DFT results

* PdSeS [P21, monoclinic]: HSE theoretical smallest direct gap 1.44 eV; vs experiment: PdSeS (alloy, Pbca): band gap 0.65 eV
* Ba2TiO6Te [R3, rhombohedral]: r²SCAN ΔHf -2.65 eV/atom
* NiK4O4 [I-4, tetragonal]: r²SCAN density 2.63 g/cm³, formation energy with respect to competing phases 120 meV/atom, cohesive energy (E_coh) 3.35 eV/atom
* Ta3RuC3 [P4/mmm]: r²SCAN density 13.84 g/cm³, formation energy with respect to competing phases -27 meV/atom, cohesive energy (E_coh) 8.19 eV/atom, DOS at EF 0.22 per eV per atom
* UBi2 [P4/nmm]: r²SCAN ΔHf -0.29 eV/atom; vs experiment: formation enthalpy -102.5 kJ/mol (298 K)
* Cs2Au2SnS4 [Fddd]: r²SCAN volume per atom 31.2 Å^3/atom; vs experiment: volume 29.98 Å³/atom (diffraction)
* VMnBO4 [Pnma, orthorhombic]: r²SCAN volume per atom 9.8 Å^3/atom
* Cd2AuRuH2 [P4/mmm, tetragonal]: r²SCAN density 11.32 g/cm³, formation energy with respect to competing phases 123 meV/atom, cohesive energy (E_coh) 2.73 eV/atom, DOS at EF 0.29 per eV per atom
* DySBr [Pmmn, orthorhombic]: r2SCAN+rVV10 (remark: 4f moments left out) magnetic moment per atom 0.00 μB/atom
* CdGeSeBr2 [Cmcm]: HSE theoretical band gap Eg 2.81 eV
* AlPdCoTi [F-43m, cubic]: r2SCAN+rVV10 maximum local moment m_max 1.59 μB, magnetisation μ0M 0.00 T, spin polarization ratio at the Fermi energy (absolute value) 0.0 %, energy of the lowest non-ferromagnetic order relative to the ferromagnetic state -25.9 meV per magnetic atom
* PbF2 [P63mc, hexagonal]: r2SCANh volume per atom 16.7 Å^3/atom; vs experiment: PbF2 (Fm-3m): volume 17.38 Å³/atom (diffraction)
* MgReO3 [R-3]: r²SCAN ΔHf -2.07 eV/atom
* Ga2NH2F5 [P1, triclinic]: r2SCAN+rVV10 density 4.34 g/cm³, cohesive energy (E_coh) 4.14 eV/atom
* FeMnS2 [Pmc21, orthorhombic]: r²SCAN density 3.60 g/cm³, formation energy with respect to competing phases 38 meV/atom, cohesive energy (E_coh) 4.25 eV/atom
* IrHf2Ge [Pmc21, orthorhombic]: r²SCAN volume per atom 18.5 Å^3/atom
* BeNi3Mg2 [P63/mmc, hexagonal]: r²SCAN shear modulus 64 GPa, E-modulus 164 GPa
* cubic Laves phase Al2Lu [Fd-3m, cubic]: r²SCAN density 6.65 g/cm³, formation energy with respect to competing phases -87 meV/atom, cohesive energy (E_coh) 4.38 eV/atom, DOS at EF 0.56 per eV per atom; vs experiment: density 6.552 g/cm³ (X-ray density)
* Rh6Cr2MoW [P21/m, monoclinic]: r²SCAN maximum local moment m_max 2.69 μB, magnetisation μ0M 0.00 T, spin polarization ratio at the Fermi energy (absolute value) 0.0 %, energy of the lowest non-ferromagnetic order relative to the ferromagnetic state -185 meV per magnetic atom
* CrLiF4 [P21/c, monoclinic]: GGA-PBE theoretical smallest direct gap 1.18 eV
* Hf3MnN3 [P4/mmm, tetragonal]: r²SCAN density 12.60 g/cm³, formation energy with respect to competing phases 19 meV/atom, cohesive energy (E_coh) 6.86 eV/atom, DOS at EF 0.30 per eV per atom
* Mn3Br5 [Pm]: r2SCAN+U volume per atom 28.0 Å^3/atom
* ThSeBr2 [C2/m]: rev-vdW-DF2 density 6.66 g/cm³, formation energy with respect to competing phases 27 meV/atom
* Sc2SbS [R-3m]: GGA-PBE density 4.74 g/cm³, formation energy with respect to competing phases 45 meV/atom, cohesive energy (E_coh) 4.87 eV/atom, DOS at EF 0.50 per eV per atom